Simulation summary

With HSE06, we obtain for AuSn₂ (R3̄m) a calculated electronic band gap of 0.0 eV. Experiment gives AuSn2 (Pbca) a band gap of 0 eV (a metal, no gap).
Calculations on Pb₃SnS₄ (Amm2) (biaxially strained by +0.8% in the (001) plane) with HSE06 yield a calculated lowest direct band-gap energy E_dir of 1.492 eV.
With PET-OMAD-S (machine-learned potential), we obtain for Ga₂PN (P4/mmm) (biaxially strained by +1.2% in the (001) plane) a lowest optical phonon frequency at Γ (imaginary shown as negative) of -252.3 cm^-1.
With LDA, we obtain for LaYGaSn (Amm2) a mean atomic volume of 26 Å³ per atom.
With PET-OMat-S (machine-learned potential), we obtain for PtCuAsS2 (Cmc21) a mean atomic volume of 18 Å³ per atom. Experimentally, it has a volume of 17.45 Å³/atom (diffraction).
With r2SCAN+D3(BJ), we obtain for ordered ZnS₀.₄Se₀.₄Te₀.₂ (R3m) (remark: doubtful) a static relative permittivity of 9.
Calculations on Co₄S₃OCl₄ (P3m1) (cell parameters taken from Ir₄S₃OCl₄) with LDA yield a max. atomic spin moment ms of 0.000 μB.
With PBE0, we obtain for ordered In₀.₂₅Ga₀.₇₅P₀.₇₅Sb₀.₂₅ (P3m1) a calculated lowest direct band-gap energy E_dir of 0.945 eV.
With HSE06, we obtain for Fr₂MoOI₅ (I4mm) (-3% [110] uniaxial strain) (remark: not the ground state) a calculated electronic band gap of 1.6 eV.
With r²SCAN, we obtain for Sr₃LaFe₄C₄ (I4mm) (cell parameters taken from Ca₃LaFe₄C₄) (remark: without LO-TO splitting) a highest phonon wavenumber at q = 0 (without LO–TO splitting) of 637 cm^-1.
Calculations on AuMg₃Zn₂ (Amm2) with GGA-PBEsol yield a bulk modulus B0 of 68 GPa.
Calculations on NaBaBiWO6 (F-43m) with MACE-MPA-0 (machine-learned potential) (remark: without LO-TO splitting) yield a highest phonon wavenumber at q = 0 (without LO–TO splitting) of 831 cm^-1.